{"compound": "Al₂TaNbO₈", "space_group": "P2, no. 3", "method": "DFT-PBE", "average volume per atom [A^3/atom]": 10.3}
{"compound": "alpha-CsSnI3", "space_group": "Pm-3m", "method": "SevenNet-0 (machine-learned potential)", "average volume per atom [A^3/atom]": 49.5, "observed": "CsSnI3 (Pnma): volume 43.59 Å³/atom (300 K, diffraction)"}
{"compound": "Ti2TaCu3", "space_group": "P3m1", "method": "PET-OMat-S (machine-learned potential)", "average volume per atom [A^3/atom]": 14.9}
{"compound": "anti-NiAs-type NbN", "method": "PET-OMAD-S (machine-learned potential)", "average volume per atom [A^3/atom]": 10.4, "observed": "volume 10.55 Å³/atom (diffraction)"}